Crystal  Space group  Case  Functional  Remark  Result  observed
Ti6FeRuRh4  I4/mmm  -  vdW-DF-C09  doubtful: it includes the strain energy of another functional's geometry  formation energy -0.72 eV per atom  -
Ag3AsO4  R3c  -  r²SCAN  -  volume 14.5 Å³ per atom  Ag3AsO4 (P-43n): volume 14.31 Å³/atom (diffraction)
Zr2N2Te  P63/mmc  -  r²SCAN  -  lowest optical phonon at the zone centre (negative if imaginary) 67.85 cm⁻¹  -
B4PAsSb2  Pmm2  -  PET-MAD-S 1.6 (machine-learned potential)  without LO-TO splitting  highest zone-center phonon 733 cm⁻¹  -
SrPbCu2As2  P-3m1  at the lattice parameters of SrBaCu2As2  HSE  -  lowest optical phonon at the zone centre (negative if imaginary) 31.92 cm⁻¹  -
CaAl2S4  Cccm  -  DFT-LDA  doubtful: it includes the strain energy of another functional's geometry  formation energy -1.53 eV per atom  -
Ta2VN3  Ima2  -  r²SCAN  -  mean distance to the nearest neighbour 2.041 Å; lattice constant a 5.641 Å; lattice constant b 8.855 Å; lattice constant c 5.124 Å; mean distance from the V site to its 6 nearest neighbours 2.091 Å  -
Ni3PdIn8  Pm-3m  -  SCAN+rVV10  -  energy of mixing from PdIn2 and NiIn2 in the Fm-3m structure 3.687 meV/atom  -
MgMnCo4Au2N2  I4/mmm  -  r²SCAN  -  magnetic moment 0.95 μB per atom  -
In3Al2P3As2  Imm2  -2% biaxial strain parallel to (001)  PET-MAD-S 1.6 (machine-learned potential)  without LO-TO splitting  highest zone-center phonon 434 cm⁻¹  -
AlTlBi2  I-42d  -  r²SCAN  without LO-TO splitting  highest zone-center phonon 275 cm⁻¹  -
MgCd2Nd  Fm-3m  -  GGA-PBEsol  -  volume 23.7 Å³ per atom  -
SrMn2H6  P6/mmm  -  r²SCAN+SOC  -  magnetic moment 0.80 μB per atom  -
ScPtCuZn  F-43m  -  HSE  -  volume 15.6 Å³ per atom  -
Ni4LiCu  P2/m  -  PBEsol+DMFT  -  largest lasting moment of a d shell in the paramagnet 0.293 μB; largest instantaneous moment of a d shell 1.016 μB; mass enhancement of the quasiparticles 2.184  -
SrCuH3  Cmc21  -  GGA-PBEsol  without LO-TO splitting  highest zone-center phonon 1554 cm⁻¹  -